Calculated properties

ordered Ge₀.₅Si₀.₅O₂ (P2₁) | DFT-r2SCAN | theoretical smallest direct gap 5.200 eV
tungsten(IV) sulfide (P6₃/mmc), sheet, 1-layer | DFT (LDA) | ionization potential 5.67 eV [lab value: WS2 (R3m): ionisation energy 5.74 eV (film, 1 layer)]
wurtzite ZnO (P63mc), (10-10) surface, 11.2 Å film | DFT-PBE | theoretical band gap 0.91 eV [lab value: bulk ZnO (P63mc): band gap 3.44 eV (0 K, direct)]
cubic boron monoarsenide (110) surface, slab thickness = 10.1 Å | PBEsol+D3 | theoretical smallest direct gap 1.550 eV [lab value: bulk BAs (zinc blende, F-43m): smallest direct gap 4.12 eV (300 K, spectroscopic ellipsometry)]
HgGeSb₂ (11-20) surface (R3m), slab thickness = 9.0 Å | DFT-PBEsol | surface energy 0.33 J/m²
GaAl2As2P (Cm) | AM05 | theoretical band gap 1.43 eV
ordered Sc₀.₅Al₀.₂₅In₀.₂₅N (Pmm2) | DFT-PBEsol | energy of formation -1.23 eV per atom
B1 magnesium selenide (001) surface, slab thickness = 10.9 Å | DFT (LDA) | electron affinity 3.59 eV